Relaxed structures from a DFT study of In2O3 (Ia-3) with W on 6.25% of the In sites (1.9×10²¹ cm⁻³); periodic array of neutral dopants, site beside 6 O, at the undoped r2SCAN lattice

They can include metastable forms, forms that only their symmetry keeps from distorting, and reference structures, such as a clean host or a free molecule. Many lattices were held, and may come from another functional.

A doped cell (In15WO24), relaxed in r2SCAN on the undoped crystal's lattice:
{"group": "R-3", "cell": {"a": 14.364, "c": 8.796}, "sites": [["In", "9e", 0, 0.5, 0], ["In", "18f", 0.0134, 0.7719, 0.0197], ["In", "18f", 0.0708, 0.1755, 0.6453], ["O", "18f", 0.0011, 0.2697, 0.7403], ["O", "18f", 0.0094, 0.4814, 0.7513], ["O", "18f", 0.0632, 0.1648, 0.3916], ["O", "18f", 0.0668, 0.9254, 0.8871], ["W", "3a", 0, 0, 0]]}
